Calculated properties

When MgLa2Co2 in #65 (+2.4% [001] uniaxial strain) is calculated with PBEsol+DMFT, the largest lasting moment of a d shell in the paramagnet is 0.389 μB, the largest instantaneous moment of a d shell is 1.484 μB and the mass enhancement of the quasiparticles is 1.455.
We ran LDA on open-framework Si (Si24) (+0.8% [001] uniaxial strain) (remark: doubtful: the result may have an error that comes from the set-up or the analysis) and found that its mean electron mass is 0.28 m_e. Experimentally, unstrained Si (Fd-3m) has an electron mass of 0.26 mₑ (a conductivity mass).
When T′-type La3Ni2O6 (biaxially strained by +2.4% in the (001) plane) is calculated with GGA-PBEsol (remark: doubtful: two programs disagree under PBEsol), the density of states within about 0.4 eV of the Fermi level is 0.670 states/eV per atom.
When AgInSeTe in R3m is calculated with MACE-MPA-0 (machine-learned potential) (remark: without LO-TO splitting), the top optical phonon is 169 cm-1.
When Pd12AuSn3 in #123 (uniaxial [001] strain of +2%, laterally clamped) is calculated with r²SCAN, the mean distance to the nearest neighbour is 2.822 Å, the shortest distance from Pd to its first shell of neighbours is 2.803 Å and the longest distance from Pd to its first shell of neighbours is 2.889 Å.
When Ba2IrScO6 in #123 (P4/mmm site ordering, fraction of unlike pairs = 67%) is calculated with r²SCAN, the density is 7.376 g/cm³ and the mean distance to the nearest neighbour is 2.171 Å.
We ran GGA-PBEsol on PbHgSe2 in #123 (lattice parameters set to PbHgTe2 values) and found that its density of states within about 0.2 eV of the Fermi level is 0.509 states/eV per atom.
We ran PET-MAD-S 1.6+D3(BJ) (machine-learned potential) on In4Ga2Se5S in #156 (+1.2% [1-100] uniaxial strain) and found that its energy relative to the unstrained cell is 0.836 meV/atom and its uniaxial stress, positive in tension is 0.814 GPa.
When Pd3Sb2 in #72 is calculated with PBEsol+DMFT, the largest lasting moment of a d shell in the paramagnet is 0.016 μB, the largest instantaneous moment of a d shell is 0.721 μB and the mass enhancement of the quasiparticles is 1.020.
We ran RPA@r²SCAN on Mg2ScO4 in #139 and found that its energy of formation is -2.44 eV/atom.
We ran r²SCAN on Gd3S2F4 in #139 (uniaxial [001] strain of +3%, laterally clamped) and found that its spin polarisation near the Fermi level is -93.40 % and its largest spin moment on one atom is 6.689 μB.
When Au3Sn in #139 is calculated with HSE, the density of states within about 0.2 eV of the Fermi level is 0.201 states/eV per atom and the mean Fermi velocity is 11.46 10⁵ m/s.
When W3VCrN5 in #160 (at 3 GPa) is calculated with HSE (remark: not the ground state), the net moment is 0.49 μB/atom.
We ran DD-r²SCANH on BaPtO3 in #194 and found that its calculated band gap is 4.26 eV.
When FeCo2Ni9 in #123 is calculated with optPBE-vdW, the net moment is 0.95 μB/atom.
When TaMoCo5Cu in #123 is calculated with r²SCAN, the volume is 11.7 Å³/atom.
We ran r²SCAN on InB6N4As3 in #44 and found that its calculated band gap is 0.00 eV.
When Y3Co2Zn4 in P-6 is calculated with PET-OMat-S (machine-learned potential), the elastic constant C44 is 42.00 GPa, the Poisson's ratio (Hill average) is 0.323, the longitudinal speed of sound in a polycrystal is 4.248 km/s, the transverse speed of sound in a polycrystal is 2.171 km/s and the elastic Debye temperature is 273.4 K.
We ran GGA-PBEsol on RhGe4 in #152 and found that its volume is 17.2 Å³/atom.
We ran r²SCAN+rVV10 on Si2H7NS in #9 and found that its lattice constant a is 6.166 Å, its lattice constant b is 10.51 Å, its lattice constant c is 8.391 Å, its density is 1.388 g/cm³, its mean distance to the nearest neighbour is 1.376 Å and its β of the conventional cell is 105.9 °.
When Sn2VSe4Te2 in P3m1 is calculated with LAK, the density of states within about 0.2 eV of the Fermi level is 0.549 states/eV per atom.
When MgAl2O4 in R3m (-3.6% uniaxial strain along [11-20]) is calculated with rigid-ion Morse (force field), the energy relative to the unstrained cell is 9.609 meV/atom and the uniaxial stress, positive in tension is -9.400 GPa.
We ran MACE-MPA-0 (machine-learned potential) on NiInGaTe4 in #82 and found that its lowest optical phonon at the zone centre (negative if imaginary) is 53.32 cm⁻¹.
When ordered Cd0.8Hg0.2S0.8Te0.2 in #44 is calculated with GGA-PBEsol, the energy of formation is -0.46 eV/atom.
When CS2 in #136 (at 3 GPa) is calculated with r²SCAN+D3(BJ) (remark: without LO-TO splitting), the top optical phonon is 1544 cm-1. In the lab, CS2 (Cmce) at ambient pressure shows a highest zone-centre phonon of 1530 cm⁻¹ (ATR infrared).
When As2S2Se in #160 is calculated with r²SCAN+D3(BJ) (remark: without LO-TO splitting), the top optical phonon is 320 cm-1.
When Mg2Cd2HgTe5 in Cm (+2% biaxial strain in the (001) plane) is calculated with LDA, the mean electron mass is 0.08 m_e.
When Y4IrS3 in Cmmm is calculated with SevenNet-0 (machine-learned potential), the energy of formation is -1.73 eV/atom.
When CeAgCd2 in Pm-3m is calculated with SevenNet-0 (machine-learned potential), the shear modulus (Hill average) is 11.91 GPa, the Young's modulus (Hill average) is 33.31 GPa, the highest zone-centre vibration of the computed cell is 132.9 cm⁻¹, the energy relative to the Fm-3m order is 16.50 meV/atom and the Poisson's ratio (Hill average) is 0.398.
We ran optB88-vdW on AuPbSb in F-43m (on the lattice of AuSnSb) and found that its calculated band gap is 0.00 eV.
When Ir2ZnAl in P42/mmc is calculated with rVV10 (remark: doubtful: it includes the strain energy of another functional's geometry), the energy relative to the Fm-3m order is 2.470 meV/atom.
We ran HSE on Cs2TeI6 in #225 and found that its calculated smallest direct gap is 2.227 eV.